DFT results

According to PBE, Cd3Zn3S5Se (Cm) ((001) in-plane biaxial strain of +1%) has a calculated smallest direct gap of 1.353 eV. According to HSE06, ScAlO3 (R3c) ((0001) in-plane biaxial strain of +1.6%) has a calculated smallest direct gap of 6.826 eV. At the HSE06@PBE level, In4GaAlN6 (P3m1) (-1% strain applied along the [11-20] axis) shows a calculated smallest direct gap of 1.317 eV. At the PBE level, Pb2O3 (P21/c) (+3.6% axial strain along [100] at fixed cross-section) shows a calculated smallest direct gap of 1.201 eV. At the HSE06@PBE level, GaInO3 (C2/m) shows a calculated smallest direct gap of 3.074 eV. Measurements on it find a band gap of 3.3 eV (β-Ga2O3 type, approximate). At the optB88-vdW level, ordered Ge0.0625Si0.9375 (Amm2) ((010) in-plane biaxial strain of +1%) shows a calculated smallest direct gap of 0.785 eV. At the GW (G0W0 from PBEsol) level, ordered Ga0.5Al0.5N (P3m1) (lattice fixed to that of InAlN2) shows a calculated smallest direct gap of 2.771 eV. At the r²SCAN level, hexagonal-diamond Ge (P63/mmc) (-1.5% uniaxial strain along [11-20]) (remark: doubtful: the gap is so narrow that the bands may be crossed or inverted) shows a calculated smallest direct gap of 0.087 eV. At the LDA level, CSi3O8 (C2/m) shows a calculated smallest direct gap of 3.305 eV. At the PBEsol level, wurtzite BeTe (P63mc) ((0001) in-plane biaxial strain of +0.75%) shows a calculated smallest direct gap of 2.592 eV. Measurements on unstrained BeTe (F-43m) find a smallest direct gap of 4.2 eV. According to revPBE, Al3P2As (P3m1) (-3.6% biaxial strain in the (0001) plane, other dimensions held) has a calculated smallest direct gap of 2.369 eV. According to AM05, ordered Ge0.25Si0.75O2 (Immm) (shear strain of +4.5% between the [010] and [001] directions) has a calculated smallest direct gap of 3.454 eV. At the HSE06@PBE level, Cs2PtC2 (P-3m1) shows a calculated smallest direct gap of 2.076 eV. At the HSE06@PBE level, a freestanding sheet of GaTe shows a calculated smallest direct gap of 2.290 eV. At the HSE06@PBE level, WTeO6 (R-3) ((0001) in-plane biaxial strain of +1%) shows a calculated smallest direct gap of 3.309 eV. At the HSE06@PBE level, ordered Ge1.5Si1.5N4 (P-6) shows a calculated smallest direct gap of 4.372 eV. According to PBE, ScGaO3 (I4/mcm) (lattice fixed to that of ScAlO3) has a calculated smallest direct gap of 2.462 eV. At the HSE06 level, Ga4PAs2Sb (Pmm2) (remark: doubtful: the step to a band edge, which was taken from another method's bands, may not hold here) shows a calculated smallest direct gap of 1.058 eV. According to PBE, WMoS2Se2 (Cm) (+1.6% strain applied along the [010] axis) has a calculated smallest direct gap of 1.349 eV. As measured, WMoS2Se2 (alloy, P63/mmc) has an optical gap of 1.74 eV (nanostructure, UV-Vis absorbance). At the PBE level, CO2 (P6222) shows a calculated smallest direct gap of 6.382 eV. At the TPSS level, Ag2TaNbO6 (R3) ((0001) in-plane biaxial strain of +3.6%) shows a calculated smallest direct gap of 2.020 eV. According to HSE06@PBE, PbSnO2 (P4mm) has a calculated smallest direct gap of 2.495 eV. At the HSE06 level, ordered Hf0.5Ti0.5O2 (Pc) ((001) in-plane biaxial strain of -1.6%) shows a calculated smallest direct gap of 4.777 eV. At the mBJ level, HfSn3O8 (P-4m2) (on the lattice of HfZr3O8) shows a calculated smallest direct gap of 2.939 eV. According to LDA, ZrSi5C4Ge2 (R3) has a calculated smallest direct gap of 0.901 eV. According to HSE06@PBE, HfGeSi2O8 (I-4m2) has a calculated smallest direct gap of 3.267 eV. According to PBE0@PBE, a freestanding sheet of Sb2SeTe2 (uniaxially strained by +0.75% along a shortest lattice vector) has a calculated smallest direct gap of 1.691 eV. At the PBE+D3(BJ) level, AlBN2 (P-6m2) shows a calculated smallest direct gap of 3.001 eV. According to PBEsol, Ca2SrP2O8 (R-3m) (+2.4% strain applied along the [0001] axis) has a calculated smallest direct gap of 5.386 eV. At the r²SCAN level, beta-GaS ((0001) in-plane biaxial strain of +3%) shows a calculated smallest direct gap of 1.442 eV. In experiments on unstrained GaS (P63/mmc), the smallest direct gap is 2.92 eV (modulated reflectance at room temperature). According to PBE, PbCd2SSe2 (P-3m1) has a calculated smallest direct gap of 0.944 eV. At the LDA level, cubic perovskite RbMgF3 (Pm-3m) shows a calculated smallest direct gap of 6.804 eV.